Calculated properties

BaMnIrAs2 (I-4m2) by PBE → formation energy -0.6 eV per atom
BaSnZr$_2$O$_6$ (Pmm2), ε$_{biax}$ = +1% in the (001) plane, all other strains zero by r2SCAN (remark: doubtful) → hole mass (harmonic mean over directions) 2.172 m_e
TiMoSe$_4$ (Imma) by PBE+rVV10L → volume 21 Å³ per atom
Sn$_3$CGe$_2$ (P3m1) by PBE → lowest optical phonon at the zone centre (negative if imaginary) 40.73 cm⁻¹
AuCuIn2Sn4 (P-3m1) by PET-OMat-S (machine-learned potential) → volume 26 Å³ per atom
NiFe (Pm-3m) by PBE → net magnetic moment 1.8 μB per atom [experiment: NiFe (alloy, Fm-3m): saturation moment per atom 1.64 μB (magnetic induction)]
berlinite aluminium orthophosphate by HSE06@PBE → calculated band gap 7.4 eV [experiment: AlPO4 (phase not stated): optical gap 8.1 eV]
PdNi$_3$Pt$_2$Si$_2$ (Pm) by PBE → volume 13 Å³ per atom